Computed values

- Ga2GeMgN4 (I-42m), temperature: 300: Boltzmann equation in PET-MAD, on a structure that the potential relaxed and DFT didn't coherence fraction κ_C/κ_L at room temperature (MLIP, BTE) 0.25 %, four-phonon scattering fraction for heat-carrying phonons at room temperature (BTE, MLIP) 2.0 %, Λ_50 at room temperature (phonon BTE, MLIP) 313.2 nm, κ_lat (a axis, 300 K, MLIP-BTE) 87.41 W/mK, b-axis lattice thermal conductivity at room temperature (machine-learned interatomic potential, phonon BTE) 87.41 W/mK, phonon thermal conductivity along the c axis at room temperature from the BTE with an ML potential 85.64 W/mK
- GeSn2 (P42/ncm), temperature: 300: Boltzmann equation in PET-MAD, on a structure that the potential relaxed and DFT didn't coherence fraction κ_C/κ_L at room temperature (MLIP, BTE) 0.74 %, four-phonon scattering fraction for heat-carrying phonons at room temperature (BTE, MLIP) 12.3 %, Λ_50 at room temperature (phonon BTE, MLIP) 305.6 nm, κ_lat (a axis, 300 K, MLIP-BTE) 12.53 W/mK, b-axis lattice thermal conductivity at room temperature (machine-learned interatomic potential, phonon BTE) 12.53 W/mK, phonon thermal conductivity along the c axis at room temperature from the BTE with an ML potential 10.18 W/mK
- CuGaS2 (I-42d), temperature: 300: Boltzmann equation in PET-MAD, on a structure that the potential relaxed and DFT didn't coherence fraction κ_C/κ_L at room temperature (MLIP, BTE) 2.13 %, four-phonon scattering fraction for heat-carrying phonons at room temperature (BTE, MLIP) 16.7 %, Λ_50 at room temperature (phonon BTE, MLIP) 152.9 nm, κ_lat (a axis, 300 K, MLIP-BTE) 7.58 W/mK, b-axis lattice thermal conductivity at room temperature (machine-learned interatomic potential, phonon BTE) 7.58 W/mK, phonon thermal conductivity along the c axis at room temperature from the BTE with an ML potential 7.68 W/mK; vs expt.: thermal conductivity = 9.3 W/(m K) (295 K)
- GePS (Pnma), temperature: 300: Boltzmann equation in PET-MAD, on a structure that the potential relaxed and DFT didn't coherence fraction κ_C/κ_L at room temperature (MLIP, BTE) 0.98 %, four-phonon scattering fraction for heat-carrying phonons at room temperature (BTE, MLIP) 7.7 %, Λ_50 at room temperature (phonon BTE, MLIP) 55.7 nm, κ_lat (a axis, 300 K, MLIP-BTE) 2.88 W/mK, b-axis lattice thermal conductivity at room temperature (machine-learned interatomic potential, phonon BTE) 26.09 W/mK, phonon thermal conductivity along the c axis at room temperature from the BTE with an ML potential 6.28 W/mK